DFT results

When Hf3Ge3N8 (Imm2) is calculated with PET-OMat-S+D3(BJ) (machine-learned potential), the volume is 11.9 Å³ per atom.

When orthorhombic Na2CdSiO4 (C2221, orthorhombic) is calculated with MACE-MPA-0 (machine-learned potential), the bulk modulus is 64 GPa.

When MgTiO3 (R-3) is measured, the volume is 10.25 Å³/atom (diffraction). We ran SCAN on cubic magnesium titanate (Pm-3m, cubic) and found that its volume is 11.1 Å³ per atom.

We ran rev-vdW-DF2 on 1T-HfSe2 (P-3m1) and found that its hole mass (harmonic mean over directions) is 0.253 m_e.

When tetragonal Fe2RuPd (P4/mmm, tetragonal) is calculated with MACE-MPA-0 (machine-learned potential) (remark: not the ground state), the shear modulus (Hill average) is 79.08 GPa, the Young's modulus (Hill average) is 202.7 GPa, the elastic constant C11 is 276.6 GPa, the elastic constant C12 is 39.20 GPa, the elastic constant C13 is 131.2 GPa and the elastic constant C33 is 249.0 GPa.

When orthorhombic Ag2CuSn (Pmm2, orthorhombic) (under uniaxial strain of -0.5% in the [001] direction) is calculated with TPSS, the density of states within about 0.2 eV of the Fermi level is 0.265 states/eV per atom.

When hexagonal Ta2NbN3 (P-6, hexagonal) ((10-10)-plane biaxial strain: -1.5%) is calculated with SevenNet-l3i5 (machine-learned potential), the energy relative to the unstrained cell is 7.142 meV/atom and the mean in-plane stress, positive in tension is -6.478 GPa.

We ran r²SCAN on monoclinic Pt2Ni6GeSi7 (Pm, monoclinic) (under 15 GPa pressure) and found that its computed band gap is 0.00 eV.

When Ru2N (R-3m) is calculated with PET-OMAD-S (machine-learned potential), the energy of formation is 0.45 eV per atom.

We ran r²SCAN on tetragonal Si2TiO6 (I4/mmm, tetragonal) (remark: doubtful: it includes the strain energy of another functional's geometry) and found that its energy of formation is -2.14 eV per atom.

When monoclinic BiGaS3 (P21/m, monoclinic) is calculated with PBEsol, the mean electron mass is 0.40 electron masses.

When tetragonal In2SbBi (P-4m2, tetragonal) is calculated with LDA, the lattice constant a is 4.626 Å, the lattice constant c is 6.545 Å, the density is 6.645 g/cm³ and the mean distance to the nearest neighbour is 2.820 Å.